DFT (r2SCAN) gives a B_i center in orthorhombic Ca2Ga3 (Fdd2) (remark: sensitive to the k-mesh) an interstitial boron binding energy of -1.51 eV.
DFT (r2SCAN) gives trigonal Ba24O72PoTe15 (P3m1) a theoretical density of 6.33 g/cc, an energy above the lowest-energy combination of other phases of 3 meV/atom and a crystal binding energy relative to isolated atoms of 4.72 eV atom⁻¹.
a hydrogen-like model (on r2SCAN's band mass) predicts that a Si_In center in orthorhombic ordered In0.5Ga0.5N (Pmc2_1) (remark: a hydrogen-like estimate) has an EC − ED (HSE06) of 0.01 eV and an ionisation energy of the defect's deepest level with respect to the nearer band edge (HSE06) of 0.01 eV.
When Ga2S3 (monoclinic, Cc) is measured, the band gap is 3.05 eV (single crystal, 300 K, thermoreflectance). hybrid DFT (HSE06) gives hexagonal Ga2S3 (P6_1) a computed direct gap Eg^dir of 2.93 eV.